Computed values

- Na$_2$TlInS$_4$ [#10], neutral sodium vacancy (site 2 of 2), 32-atom cell: N12 calculated max. energy gap near E$_F$ 0.950 eV, calculated E$_{gap}$ (HOMO-LUMO) 0.000 eV
- MnAuO$_3$ [#2], hydrogen substituting for oxygen (next to 1 Au and 2 Mn), 1 in 18: HISS (remark: not the ground state) calculated max. energy gap near E$_F$ 2.668 eV, calculated E$_{gap}$ (HOMO-LUMO) 2.668 eV, net spin magnetic moment per cell 25 Bohr magnetons, highest spin magnetic moment among all atomic sites 4.274 Bohr magnetons
- zinc telluride (ZnTe), (110) surface plane, 8.6 Å film: DFT-LDA calculated E$_g$^dir 1.985 eV; vs measured: bulk ZnTe (F-43m): band gap 2.39 eV (2 K)
- ScAgTe$_2$O$_8$ [#65], (010) surface plane, 10.7 Å film: r2SCAN meta-GGA average distance from each atom to its closest neighbor 1.975 Å, vertical distance between the film's topmost and bottommost nuclei 9.771 Å, min. internuclear distance 1.859 Å
- PdAuAg [#5]: BEEF-vdW density of electronic states g(E) within roughly 0.2 eV on either side of the Fermi level 0.309 states/eV per atom
- CoWP2 [P63/mmc]: DFT-LDA formation energy -0.6 eV/atom
- W$_3$Te$_4$ [#148], (0001) surface plane, 7.8 Å film: r2SCAN meta-GGA ionization potential 4.6 eV
- silver antimony disulfide (AgSbS$_2$) [#99]: rMS-RPBEl V/N 23 Å³/atom; vs measured: AgSbS2 (C2/c): volume 23.17 Å³/atom (diffraction)